When NbTiCN [Cm] is calculated with SCAN, the V/N is 10 Å3/atom.

We ran PBE on ZrTiO4 [Cmmm] (-1% biaxial strain in the (001) plane) and found that its V/N is 12 Å3/atom.

When In₄P₂AsSb [P4̄m2] (pressurized to 6 GPa) is calculated with MACE-MPA-0 (machine-learned potential), the V/N is 27 Å3/atom.

When Ru₆Ta₅Ti [P2/m] is calculated with MACE-MPA-0 (machine-learned potential), the V/N is 16 Å3/atom.

We ran PBE on TaTiSi₄ [F222] and found that its V/N is 14 Å3/atom.

We ran PBEsol on Ga₃P₂As [C222] and found that its V/N is 21 Å3/atom.

When VTaN₂ [P3m1] is calculated with PET-MAD-S 1.6 (machine-learned potential), the V/N is 11 Å3/atom.

When ordered W₀.₅Mo₀.₅S₂ [P3̄m1] is calculated with vdW-DF-cx, the V/N is 18 Å3/atom.

We ran WC on beta′-ZnAg and found that its V/N is 15 Å3/atom. Experimentally, ZnAg (Pm-3m) has a volume of 15.72 Å³/atom (diffraction).

When Al₂GaInSb₄ [R3m] is calculated with SevenNet-l3i5 (machine-learned potential), the V/N is 32 Å3/atom.

When Ga₅InN₄As₂ [Cm] (under uniaxial strain of -3% in the [010] direction) is calculated with PBEsol, the V/N is 15 Å3/atom.

We ran vdW-DF-C09 on w-BN and found that its V/N is 6 Å3/atom. When BN (F-43m) is measured, the volume is 5.91 Å³/atom (diffraction).

We ran PBE+D3(BJ) on CdIn2SiO6 [P-6m2] and found that its V/N is 13 Å3/atom.

When Ga₃As₂Sb [P3m1] is calculated with SCAN, the V/N is 25 Å3/atom.

When GaRu₂P [P2₁] is calculated with PBE, the V/N is 14 Å3/atom.

We ran PET-MAD-S 1.6 (machine-learned potential) on Sb₂O₅ [P2₁/c] (ε_biax = -0.8% in the (100) plane) and found that its V/N is 11 Å3/atom. When unstrained Sb2O5 (C2/c) is measured, the volume is 11.37 Å³/atom (diffraction).